When a (11-20)-oriented Cd2SeTe surface [No. 160] (11.1 Å thick film) is calculated with GGA-PBE, the CBM depth below vacuum is 4.14 eV.
Measurements on the (100) surface of Ga2O3 (C2/m) find an electron affinity of 4 eV (single crystal, (100) face, photoemission spectroscopy). When a (100)-oriented β-gallium oxide surface [No. 12] (17.9 Å thick film) is calculated with GGA-PBEsol, the CBM depth below vacuum is 4.87 eV.
When a (11-20)-oriented CdZn2Te3 surface [No. 156] (6.7 Å thick film) is calculated with GGA-PBEsol, the CBM depth below vacuum is 3.65 eV.
When the (11-20) surface of K2PtC2 [P-3m1] (10.4 Å film) is calculated with GGA-PBE, the CBM depth below vacuum is 1.63 eV.
When a freestanding sheet of Al3Ga5Te4Se2S2 is calculated with HSE06+D3(BJ) (remark: doubtful), the CBM depth below vacuum is 3.65 eV.
Measurements on RbCl (Fm-3m) find an electron affinity of 0.5 eV (film, photoelectric yield with synchrotron radiation). We ran GGA-PBE on a (001)-oriented rocksalt rubidium chloride surface [No. 225] (13.1 Å thick film) and found that its CBM depth below vacuum is 1.14 eV.
When a (010)-oriented Cd3Zn2Se4Te surface [No. 8] (6.5 Å thick film) is calculated with SCAN, the CBM depth below vacuum is 3.97 eV.
We ran AM05 on a (11-20)-oriented AgInGe2O6 surface [No. 148] (10.4 Å thick film) and found that its CBM depth below vacuum is 5.51 eV.
When a (100)-oriented surface of ZnSnO3 (zinc metastannate) [No. 12] (6.3 Å thick film) is calculated with GGA-PBE, the CBM depth below vacuum is 5.61 eV.
When a sheet of Sb2Se2Te [R3m] (2 layers) is calculated with HSE06@PBE (remark: doubtful), the CBM depth below vacuum is 4.05 eV.
When a (100)-oriented surface of Na3VO4 (sodium orthovanadate) [No. 121] (7.5 Å thick film) is calculated with DFT-LDA, the CBM depth below vacuum is 3.77 eV.
When a (001)-oriented film of MgO (magnesium oxide) (slab thickness of about 8 Å) is calculated with HSE06@PBE, the CBM depth below vacuum is 1.34 eV.
We ran GGA-PBE on a (11-20)-oriented Ag2GaAlO4 surface [No. 164] (7.4 Å thick film) and found that its CBM depth below vacuum is 4.32 eV.
We ran r²SCAN on a freestanding sheet of SnGeS2 [No. 11] (layer number N = 1) and found that its CBM depth below vacuum is 3.77 eV.
We ran PBE+D3(BJ) on a freestanding sheet of W2SSe3 [No. 10] (2L) and found that its CBM depth below vacuum is 3.92 eV.
We ran DFT-LDA on a freestanding sheet of In2GaSe3 [No. 1] (layer number N = 1) and found that its CBM depth below vacuum is 4.55 eV.
When the (11-20) surface of ZnGeCSe [R3m] (3.5 Å film) is calculated with vdW-DF2, the CBM depth below vacuum is 3.74 eV.
When a (001)-oriented surface of CaMgSi (calcium magnesium silicide) [No. 62] (16.5 Å thick film) is calculated with r2SCAN+D3(BJ), the CBM depth below vacuum is 2.38 eV.
We ran HSE06@PBE on a sheet of Sb4P3I3 (remark: doubtful) and found that its CBM depth below vacuum is 4.48 eV.
We ran PBE+D3 on a freestanding sheet of InGaSSe [No. 160] (4L) (remark: doubtful) and found that its CBM depth below vacuum is 4.05 eV.
When a (110)-oriented half-Heusler HfPtGe surface (4.3 Å thick film) is calculated with GGA-PBEsol, the CBM depth below vacuum is 3.97 eV.
When a (11-20)-oriented HgCdSTe surface [No. 156] (4.4 Å thick film) is calculated with WC, the CBM depth below vacuum is 3.20 eV.
We ran r²SCAN on a freestanding sheet of BaCa3Bi4S8F4 (remark: doubtful) and found that its CBM depth below vacuum is 4.31 eV.
When a sheet of CuInTe2 [P-4m2] (1 layer) is calculated with HSE, the CBM depth below vacuum is 3.40 eV.
We ran GGA-PBEsol on the (100) surface of MgZn4S5 [Imm2] (3.8 Å film) and found that its CBM depth below vacuum is 3.24 eV.
We ran DFT-LDA on the (11-20) surface of SnSiGe2 [P3m1] (8.2 Å film, hydrogen-capped) and found that its CBM depth below vacuum is 3.69 eV.
We ran HSE06@PBE on the (0001) surface of alpha-quartz BeF2 [P3121] (7.0 Å film) and found that its CBM depth below vacuum is 2.12 eV.
When CdTe (F-43m) is measured, the electron affinity is 4.28 eV. We ran HSE06@PBE on a (110)-oriented zincblende cadmium telluride surface (7.0 Å thick film) and found that its CBM depth below vacuum is 3.61 eV.
We ran r²SCAN on a freestanding sheet of Ge4H (Br substitution at the outermost H sites) and found that its CBM depth below vacuum is 5.43 eV.
We ran RPBE+D3 on a freestanding sheet of BiSbS3 [No. 62] (layer number N = 1) and found that its CBM depth below vacuum is 4.01 eV.
We ran HSEsol on the (001) surface of FeSi-type OsSi [P213] (7.1 Å film) (remark: doubtful: the step to a band edge, which was taken from another method's bands, may not hold here) and found that its CBM depth below vacuum is 5.01 eV.
When a (100)-oriented YTeF surface [No. 129] (10.1 Å thick film) is calculated with GGA-PBE, the CBM depth below vacuum is 3.40 eV.